Simulation summary

r²SCAN gives Si1 Sn1 (C2/m) a calculated smallest direct gap of 0.601 eV.

HSE06@PBE gives Sn2S3Se (Imm2) a calculated smallest direct gap of 1.461 eV.

r2SCAN+rVV10 predicts that Ir1 P1 S1 (Pmn2_1) has a calculated smallest direct gap of 1.893 eV.

GW (G0W0@PBE) predicts that α-GeSe (Pnma) (+2% biaxial strain in the (100) plane) has a calculated smallest direct gap of 1.335 eV. In experiments on unstrained GeSe (orthorhombic layered, Pnma), the smallest direct gap is 1.21 eV (300 K, photoreflectance).

PBEsol+D3 gives Ga3AlPAs3 (Cm) a calculated smallest direct gap of 1.040 eV.

r2SCAN+D3(BJ) predicts that PI3 (phosphorus(III) iodide) (P6_3) has a calculated smallest direct gap of 2.240 eV.

RPBE predicts that HfZrSi2O8 (Pm) (on the lattice of HfZrTi2O8) has a calculated smallest direct gap of 4.196 eV.

GW (G0W0@PBE) gives In1 N3 Sc1 Y1 (P3m1) a calculated smallest direct gap of 2.922 eV.

HSE06@PBE gives cotunnite hafnium dioxide (Pnma) a calculated smallest direct gap of 5.176 eV. In the lab, HfO2 (phase not stated) shows a smallest direct gap of 5.9 eV.

HSE predicts that Br3 I3 La2 (P-6) has a calculated smallest direct gap of 3.700 eV.

GW (G0W0@PBE) predicts that SiO2 (P6222) has a calculated smallest direct gap of 8.855 eV. In the lab, SiO2 (P42/mnm) shows an optical gap of 8.75 eV (single crystal, 290 K, optical absorption threshold).

r²SCAN gives NaBaTiBiO6 (F-43m) (at 3 GPa) a calculated smallest direct gap of 1.412 eV.

GGA-PBEsol gives AlInN2 (P4/nmm) (on the lattice of ScInN2) a calculated smallest direct gap of 0.545 eV. In experiments on Al0.5In0.5N (alloy, wurtzite, P63mc), the optical gap is 2.56 eV (film, sputtered on sapphire, degenerate n-type 10^20-10^21 cm-3, Burstein-Moss shifted).

HSE06@PBE gives C2 Hf1 Si1 (P6_3mc) a calculated smallest direct gap of 1.916 eV.

RPBE predicts that InGaZnO4 (indium gallium zinc oxide) (R3m) (-0.8% isotropic strain within the (0001) plane) has a calculated smallest direct gap of 1.336 eV. Experimentally, unstrained InGaZnO4 (R-3m) has a band gap of 3.5 eV (single crystal).

HSE predicts that a free-standing 2D crystal of Mo1 S1 Te3 W1 has a calculated smallest direct gap of 1.448 eV.

HSE gives Be3 O4 Sr1 (P-62c) a calculated smallest direct gap of 5.626 eV.

GGA-PBE gives Ge5 Se1 Te4 (R3m) a calculated smallest direct gap of 0.931 eV.

revTPSS gives Al1 In1 Sb2 (P-4m2) (at the lattice parameters of GaAlSb2) a calculated smallest direct gap of 1.232 eV.

GGA-PBEsol gives S1 Se1 Zn2 (P3m1) (+0.75% isotropic strain within the (0001) plane) a calculated smallest direct gap of 1.471 eV.

r²SCAN gives CdSc2O4 (I-4) a calculated smallest direct gap of 3.502 eV.

HSE gives H4 K1 N2 Rb1 (Pm) (uniaxially strained by +0.75% along [100]) a calculated smallest direct gap of 3.736 eV.

HSE gives cubic double perovskite MgSr2TeO6 (Fm-3m) a calculated smallest direct gap of 4.485 eV.

GGA-PBEsol predicts that Ga2AlN3 (P3m1) has a calculated smallest direct gap of 2.341 eV. In the lab, Ga2AlN3 (alloy, P63mc) shows a band gap of 4.09 eV (film, photoluminescence peak).